Simulation summary

crystal  case  experiment  theory  average volume per atom [Å^3/atom]
diamond (carbon)  (001)-plane biaxial strain: +2.4%  unstrained C (Fd-3m): volume 5.67 Å³/atom (293 K, diffraction)  LCBOP (force field)  6